First-principles data

According to DFT (r2SCAN), tetragonal Y$_2$Ge$_2$O$_7$ has a density of 5.02 g/cm³, an energy above competing phases of 8 meV/atom and a cohesive energy of 6.11 eV/atom.

At the hybrid DFT (HSE06) level, WTe$_3$O$_{12}$ (space group P$\bar{1}$, no. 2) shows a calculated band gap of 3.58 eV.

At the r²SCAN+U level, terbium iron garnet (Tb$_3$Fe$_5$O$_{12}$) shows a volume of 12.0 Å³/atom. Experimentally, it has a volume of 12.02 Å³/atom (diffraction).

According to r²SCAN+rVV10, the Sc$_4$AsS$_2$ (0 0 1) surface (space group Cmcm, no. 63) has a surface energy of 1.29 J/m2.

According to optB86b-vdW, MnSbSe4 (space group C2/m) has a calculated band gap of 0.00 eV.

At the hybrid DFT (HSE06) level, Ca$_2$Sn$_3$O$_8$ (space group R$\bar{3}$m, no. 166) shows a calculated band gap of 4.22 eV.

According to DFT (r2SCAN), HfTiTc (space group Imma) has a magnetic moment of 0.00 μB/atom.

According to phonons alone in r²SCAN, at 300 K, NiPdSi$_2$ (space group P2$_1$/m, no. 11) has a mean free path of electrons at 300 K in r2SCAN of 9.0 nm.

According to a learned potential (on structures that it relaxed and DFT didn't), Zr$_2$Fe$_3$Al (space group P6$_3$/mmc, no. 194) (ion: Fe, by: vacancy, directions: 1) has a migration barrier for Fe by vacancies along the easiest path, by a learned potential of 1.35 eV.

According to DFT (r2SCAN), the Mg$_2$CdTe$_3$ (3 3 $\bar{1}$) surface (space group Cc, no. 9) has a surface energy of 0.35 J/m2.

According to DFT (r2SCAN), the (110) surface of Fe5Ge (space group C2/m) has a surface energy of 2.24 J/m2.

At the DFT (r2SCAN) level, ordered Hf$_{0.5}$Zr$_{0.5}$C (space group P4/mmm, no. 123) shows a magnetic moment of 0.00 μB/atom.

According to derived from a search for surface states (r²SCAN), CaTi$_2$O$_5$ (space group Pmmn, no. 59) (remark: may differ on a face or cut of like energy) has a share of the crystal's semilocal gap that the face keeps of 89 %.

According to RPBE, Ti5Sn3 (space group P63/mcm) has an adsorption energy of H by RPBE of -1.19 eV and an adsorption energy of H less that of OH by RPBE of 0.79 eV.

At the r²SCAN+D4 level, distorted 1T-NbTe$_2$ shows a magnetic moment of 0.00 μB/atom.

At the hybrid DFT (HSE06) level, stannite-type Cu$_2$HgGeTe$_4$ shows a calculated least direct gap of 0.37 eV and a calculated band gap with spin-orbit coupling of 0.12 eV.

According to derived from HSE06, and from the study of doping limits (r²SCAN+rVV10, against HSE06's band edges), NaAlTe$_2$ (space group I4/mcm, no. 140) has a span between the two doping limits of 1.73 eV.

According to r²SCAN+rVV10, Rb$_2$Se$_5$ (space group P2$_1$2$_1$2$_1$, no. 19) has a bulk modulus of 16 GPa.

At the DFT (r2SCAN) level, the (110) surface of zinc-blende BeSe (space group F-43m) shows an ionization potential of 6.22 eV.

According to DD-RSH-CAM with spin-orbit coupling, BaV$_2$O$_6$ (space group C222, no. 21) has a calculated excess of the least direct gap over the band gap by DD-RSH-CAM of 0.06 eV.

According to derived from HSE06, and from the study of self-trapping (r²SCAN+rVV10, with the carrier's self-interaction removed), with any spin-orbit correction, Hf(CN$_2$)$_2$ (space group Pbcn, no. 60) has a calculated band gap, with any spin-orbit shift, less the depth of the self-trapped hole's level of 3.18 eV.

According to DFT (r2SCAN), a neutral N vacancy defect in Ti$_4$GeN$_3$ (space group P6$_3$/mmc, no. 194) (N-rich conditions) has a formation energy of 3.10 eV.

At the DFT (r2SCAN) level, Cu$_2$NiSnO$_4$ (space group P2/m, no. 10) shows a bulk modulus of 148 GPa.

According to DFT (r2SCAN), a neutral N vacancy defect in UHf$_4$N$_6$ (space group Cmcm, no. 63) has a change of the net moment by a vacancy of 0.01 μB.